Calculated properties

- C14H18Br2At2N2 (space group No. 2): PBEsol (remark: doubtful: the cell isn't fully relaxed) orientationally averaged effective hole mass (harmonic average) 3.912 m_0
- ZrTa7C4 (space group No. 6): HSE06 computed Eg 0.00 eV
- Rh4NiPt5 (space group No. 156), on the lattice of Rh4NiCu5: r2SCAN+rVV10 density of states within about 0.2 eV of the Fermi energy 1.358 states/eV per atom, spin polarization near the Fermi level -2.87 %, largest single-site spin moment (m_max) 0.954 μ_B
- C10H18 (space group P21/c), at 0.5 GPa: HSE06+D3 atomic volume 7.1 Å³/atom; vs measured: C10H18 (P21/c) at ambient pressure: volume 7.68 Å³/atom (100 K, diffraction)
- Li7Mg5Ni4Ag2 (space group No. 8), +0.5% biaxial strain in the (001) plane: r²SCAN density of states within about 0.4 eV of the Fermi energy 0.396 states/eV per atom, strain energy per atom 0.246 meV/atom, mean in-plane stress σ∥ (positive = tensile) 0.524 GPa
- Mg2ZnAl (space group No. 11), P21/m order with 0% unlike pairs: r2SCAN-L density of states within about 0.4 eV of the Fermi energy 0.351 states/eV per atom
- TlMnBr3 (space group No. 221), on the lattice of TlMnCl3: r²SCAN mean NN distance 2.707 Å, average of the 2 shortest interatomic distances from the Br site 2.500 Å
- K5AgAs2 (space group No. 166): r²SCAN (remark: doubtful) orientationally averaged effective hole mass (harmonic average) 2.889 m_0